Computed values

[PET-OMAD-S (machine-learned potential)] tetragonal KAlSe2 (I4/mcm, tetragonal): bulk modulus = 26 GPa
[HSE06] TiRh4Pt (F-43m): theoretical energy gap = 0.00 eV
[LDA] hexagonal Hf4ZnAlO2 (P-6m2, hexagonal): density of electronic states g(E) within roughly 0.2 eV on either side of the Fermi level = 0.753 states/eV per atom
[r²SCAN+D4] triclinic Te2O3F2 (P-1, triclinic): cell volume per atom = 14.4 Å^3/atom
[r2SCAN] orthorhombic LaYBi2O4Se2 (Amm2, orthorhombic): enthalpy of formation = -2.22 eV atom⁻¹
[r2SCAN] rhombohedral ordered ScTe0.5S0.5 (R3m, rhombohedral): cell volume per atom = 21.1 Å^3/atom
[PBEsol] monoclinic CaCuBiTe3 (P2_1/m, monoclinic): density = 6.590 g/cm3, mean distance to the closest neighbouring atom = 2.881 angstrom, lattice parameter a = 8.935 angstrom, unit-cell parameter b = 4.246 angstrom, c-axis lattice parameter = 9.382 angstrom, angle between the a and c axes of the conventional cell = 100.1 degrees
[HSE06] delta-AuSn (P63/mmc), +0.5% uniaxial strain along [11-20]: theoretical energy gap = 0.00 eV; vs experiment: unstrained AuSn (B8_1, P63/mmc): band gap 0 eV (a metal, no gap)
[r²SCAN+rVV10] NiPSe (Pmn21): cell volume per atom = 15.7 Å^3/atom
[r2SCAN] orthorhombic Nb3Al5 (Pmmm, orthorhombic): theoretical energy gap = 0.00 eV
[optB86b-vdW] tetragonal ordered Ta0.25Nb0.75 (P4/nmm, tetragonal): cell volume per atom = 17.8 Å^3/atom
[HSE06] monoclinic Rb2AuInBr4 (P2/m, monoclinic): theoretical energy gap = 3.35 eV
[Stillinger-Weber (force field)] tetragonal ordered Hg0.2Zn0.8S0.2Te0.8 (I-4, tetragonal): G_H = 25.26 GPa, Hill-averaged Young's modulus = 67.44 GPa, second-order elastic constant C11 = 101.0 GPa, second-order elastic constant C12 = 52.66 GPa, second-order elastic constant C13 = 53.72 GPa, second-order elastic constant C33 = 91.03 GPa
[HSE06] BaPdZnIn (R3m) (remark: without LO-TO splitting): ω_max(Γ) = 172 cm^-1
[HLE17] orthorhombic Hf2WN3 (Immm, orthorhombic): theoretical energy gap = 0.00 eV
[PET-OMAD-S (machine-learned potential)] Y2PtAg (Amm2): cell volume per atom = 22.4 Å^3/atom
[AK13] tetragonal Ca4BiTe2Cl (I4/mmm, tetragonal): one-third of the trace of the high-frequency dielectric tensor = 5.569, directionally averaged long-wavelength refractive index = 2.360
[r2SCAN] monoclinic HgBeZn2S2Se2 (P2, monoclinic), +4.5% shear deformation between [001] and [010]: strain energy E_s = 5.141 meV/atom, tangential stress = 1.741 GPa
[r2SCAN] YAgSn (P-6m2): enthalpy of formation = -0.61 eV atom⁻¹
[r2SCAN] Hf2RuN3 (Immm) (remark: without LO-TO splitting): ω_max(Γ) = 609 cm^-1
[HSE06] monoclinic GeCu2O4 (C2/c, monoclinic), +2.4% strain along [100], no Poisson relaxation: theoretical lowest direct bandgap = 3.675 eV, max. atomic spin moment m_s = 0.764 μ_B, strain energy E_s = 7.062 meV/atom, tension-positive uniaxial stress = 8.506 GPa; vs experiment: unstrained GeCu2O4 (I41/amd): ordered moment 0.89 μB (for Cu, 2 K, neutron powder diffraction)
[r2SCAN] Ca3PbF8 (Pm-3m), +1.6% biaxial strain in the (001) plane: strain energy E_s = 3.762 meV/atom, half-trace of the in-plane stress tensor (compression negative) = 2.575 GPa
[PET-MAD-S 1.6 (machine-learned potential)] monoclinic ordered Sc0.75Al0.25N (C2/m, monoclinic): cell volume per atom = 10.6 Å^3/atom
[PBEsol] Ca2LaTaO6 (R-3), on the lattice of Sr2LaTaO6: lowest zone-centre optic mode frequency (negative when imaginary) = 117.3 cm^-1, one-third of the trace of the high-frequency dielectric tensor = 4.405, directionally averaged long-wavelength refractive index = 2.099, signed birefringence (n_ε − n_ω) = -0.004
[r2SCAN] cubic K3TlBr4 (Pm-3m, cubic): enthalpy of formation = -1.83 eV atom⁻¹
[HSE12s+SOC] tetragonal TaMoGa (I4mm, tetragonal): density of electronic states g(E) within roughly 0.2 eV on either side of the Fermi level = 0.187 states/eV per atom, average Fermi velocity = 3.966 10⁵ m/s
[GW (G₀W₀@PBE)] tetragonal AuCu2PS4 (I-42m, tetragonal): theoretical lowest direct bandgap = 1.536 eV
[HSE06] triclinic ordered Cs0.5K0.5SbS0.5Se1.5 (P1, triclinic), under biaxial strain of -1.5% in the (001) plane: theoretical lowest direct bandgap = 2.350 eV
[r2SCAN] tetragonal Y3Rh2Ag (P4/mmm, tetragonal), under biaxial strain of -1.5% in the (001) plane (remark: doubtful): density of electronic states g(E) within roughly 0.2 eV on either side of the Fermi level = 0.710 states/eV per atom, strain energy E_s = 4.555 meV/atom
[r2SCAN] Al5P3As2 (I-4m2): second-order elastic constant C13 = 62.64 GPa, second-order elastic constant C33 = 129.3 GPa, second-order elastic constant C44 = 63.82 GPa, Poisson's ratio (Voigt–Reuss–Hill average) = 0.257, empirically predicted hardness H_V = 7.454 GPa, polycrystalline longitudinal sound velocity = 7.175 km/s
[PBEsol] BeCdZn2Te4 (R3m): m_e* = 0.10 m_0
[evGW0@r²SCAN] tetragonal InGa2P2As (I-4m2, tetragonal), under an applied pressure of 2 GPa: theoretical energy gap = 1.88 eV